At the r2SCAN level, HgTe (space group P3221) (-2.25% uniaxial strain along [1-100], other dimensions held) shows a theoretical band gap of 0.5 eV. Experimentally, unstrained HgTe (F-43m) has a band gap of 0 eV (a semimetal, at an unstated temperature).
According to GFN1-xTB (tight binding), wurtzite GaN (space group P63mc) (-2% biaxial strain in the (0001) plane) has a V/N of 13 Å³ per atom. Experiment gives unstrained GaN (P63mc) a volume of 11.52 Å³/atom (diffraction).
At the PBEsol level, CaCu5-type lanthanum pentanickel shows a magnetization M of 0.2 Bohr magnetons per atom.
According to rVV10, δ-niobium nitride (constrained to the ZrN lattice) (remark: without LO-TO splitting) has an ω_max(Γ) of 217 cm⁻¹.